DFT results

Task: estimate the rVV10 result for FeC<sub>2</sub>N<sub>2</sub>S<sub>2</sub> [P-1] (-0.8% (001) biaxial strain).
Answer: unit cell dimension a 3.635 Å, b 5.390 Å, c 5.901 Å, theoretical density 2.637 g/cm3, nearest-neighbor distance averaged over all atoms 1.415 Å and minimum distance from C to its nearest neighbors 1.175 Å

Task: estimate the PET-OMat-S (machine-learned potential) result for Rb<sub>4</sub>Au<sub>7</sub>Sn<sub>2</sub> [R-3m] (under uniaxial strain of +0.75% in the [0001] direction).
Answer: average volume per atom 32 Å³/atom
Measurements on unstrained Rb4Au7Sn2 (R-3m) find a volume of 29.88 Å³/atom (diffraction).

Q: What does PBEsol give for Sr2TiVO6 [P4/mmm]?
A: The magnetic moment per atom is 0.1 Bohr magnetons per atom.

Task: estimate the PBEsol result for Ag3AuCu2Sn2 [Pm] (-1.5% biaxial strain in the (010) plane).
Answer: near-Fermi-level density of states (DOS, window half-width ≈ 0.2 eV) 0.272 states/eV per atom and average in-plane stress (tensile positive) -1.284 GPa

Q: What does PBEsol give for Co<sub>2</sub>PdPtCu<sub>4</sub> [P4mm] (external pressure of 15 GPa)?
A: The magnetic moment per atom is 0.5 Bohr magnetons per atom.

Q: What does PBE+U give for Rb3PdVO4 [Cmcm]?
A: The E<sub>f</sub> is -1.6 eV atom⁻¹.

Task: estimate the BLYP result for Si<sub>5</sub>C<sub>3</sub> [P-43m] (remark: without LO-TO splitting).
Answer: highest Γ-point phonon frequency 660 1/cm

Q: What does PBE give for RbCd<sub>2</sub>BO<sub>3</sub>F<sub>2</sub> [R32]?
A: The harmonic average of the effective mass of holes over crystal directions is 2.258 m_e.